Relaxed structures from a DFT study of 2H-WS2 (P63/mmc) with Cl on 6.25% of the S sites (2.3×10²¹ cm⁻³); bulk layered crystal, periodic array of neutral dopants, at the undoped r2SCAN+rVV10 lattice

They can include metastable forms, forms that only their symmetry keeps from distorting, and reference structures, such as a clean host or a free molecule. Many lattices were held, and may come from another functional.

A doped cell (1 Cl, 15 S and 8 W atoms, net moment 1 μB), relaxed in r2SCAN+rVV10 on the undoped crystal's lattice:
24
Lattice="3.1705 5.4914 0 -3.1705 5.4914 0 0 0 12.4942" pbc="T T T"
S 0 3.661 1.544
S -1.584 6.406 1.545
S 1.584 6.407 1.544
S 0.001 9.152 1.545
W 0 1.831 3.11
W -1.584 4.575 3.11
W 1.585 4.576 3.11
W -0.001 7.323 3.112
S 0.001 3.66 4.679
S -1.588 6.404 4.675
S 1.585 6.407 4.676
S 0.001 9.156 4.675
Cl -0.169 7.42 7.586
S -0.053 1.825 7.832
S -1.577 4.572 7.809
S 1.563 4.625 7.832
W 0.006 3.657 9.385
W -1.591 6.412 9.358
W -0.008 9.155 9.358
W 1.64 6.375 9.48
S -1.594 4.581 10.927
S 0.009 7.317 10.91
S 0.054 1.825 10.978
S 1.617 4.532 10.978
